Crystal	Space group	System	Theory	Remark	Result	measured
CrO3Zr	Pnma	-	r²SCAN+rVV10	not the ground state	net magnetic moment μ 0.80 Bohr magnetons per atom	-
zinc blende MgTe	-	-	HSE06@PBE	-	computed E_g (direct) 3.241 eV	band gap = 3.4 eV (zincblende, direct, low temperature)
Ga4Pt	Ccce	-	DFT (PBEsol)	-	density of states N(E) averaged over approximately E_F ± 0.2 eV 0.342 states/eV per atom	-
Au2Ge2LiNa	Imm2	+1.6% biaxial strain in the (100) plane	r2SCAN meta-GGA	-	volume 19.2 Å³/atom	-
Al2HfO6Pb	P4/mmm	at 4 GPa	r2SCAN meta-GGA	-	directional harmonic mean hole mass ⟨1/m_h*⟩⁻¹ 0.467 m₀	-
As3Mn4Na4P	P4mm	-	PW91	-	max. atomic spin moment m_s 3.232 μB	-
GaInPSb	P3m1	-2% biaxial strain in the (0001) plane	DFT (PBE)	-	out-of-plane strain normal to (0001) 1.035 %	-
BiFe2O6Ti	R3	+2% biaxial strain in the (0001) plane, other dimensions held	DFT (PBEsol)	-	average nearest-neighbor distance 2.005 Å; distance from iron to the closest atom in its first coordination shell 1.971 Å; longest Fe bond length in the first coordination shell 2.224 Å	-
CdZnSeTe	R3m	-	Stillinger-Weber (force field)	-	volume 28.1 Å³/atom	-
Ge3Ni2Pd2Si	Pm	+3% uniaxial strain along [100]	r2SCAN meta-GGA	-	computed VBM–CBM gap 0.00 eV	-
hexagonal CdTe	-	+2% biaxial strain in the (0001) plane	revPBE	-	volume 38.1 Å³/atom	unstrained CdTe (F-43m): volume = 34.01 Å³/atom (diffraction)
Al2Rh	P4/mmm	-	DFT (PBE)	-	lowest ω_opt(Γ) (< 0 if imaginary) 179.3 cm^-1	-
HfZrO4	P-4m2	at 8 GPa	r2SCAN meta-GGA	-	computed E_g (direct) 4.988 eV	-
As3Ga6N2Sb	P3m1	-	PET-MAD-S 1.6 (machine-learned potential)	-	volume 19.7 Å³/atom	-
Ge5Si9	R3m	+3% biaxial strain in the (10-10) plane	r2SCAN meta-GGA	-	computed E_g (direct) 0.835 eV	-
ordered WSe1.5S0.5	-	2D sheet	DFT (PBE)	doubtful	ionization potential (IP) 5.06 eV	-
N7Ti6Zr	C2/m	+0.8% biaxial strain in the (001) plane	DFT (PBEsol)	-	volume 9.8 Å³/atom	-
PW	P-6m2	-	SCAN	-	volume 14.3 Å³/atom	PW (Pnma): volume = 14.39 Å³/atom (diffraction)
As3Ga7P4	Cm	on the lattice of In7P4As3	DFT (PBEsol)	-	average nearest-neighbor distance 2.556 Å; Ga-site bond length averaged over the 4 nearest neighbours 2.585 Å	-
CGeSi2	R3m	-	WC	-	enthalpy of formation 0.34 eV per atom	-
AsBrGa2	R3m	+1% biaxial strain in the (0001) plane	DFT-LDA	-	volume 26.4 Å³/atom	-
α-O3W	P4/ncc	at 2 GPa	vdW-DF-C09	-	lowest ω_opt(Γ) (< 0 if imaginary) -68.39 cm^-1	-
MgCd2S3	P63mc	at 1.5 GPa	r2SCAN meta-GGA	-	computed E_g (direct) 2.198 eV	-
MoN3Zr2	P-3m1	-	PET-OMAD-S (machine-learned potential)	-	volume 11.1 Å³/atom	-